| formula | space group | method | calculated direct band gap [eV] | experiment |
|---|---|---|---|---|
| potassium hexabromoselenate(IV) (K2SeBr6) | Fm-3m | SCAN | 2.220 | - |
| CdZn3S4 | P3m1 | HSE06@PBE | 2.518 | Cd0.25Zn0.75S (alloy, P63mc): band gap 3.2 eV (film, optical absorption) |
| GaAl2Sb3 | Imm2 | GW (G₀W₀@PBE) | 1.588 | - |
| Al5InN6 | P-3m1 | GW (G₀W₀@PBEsol) | 4.874 | - |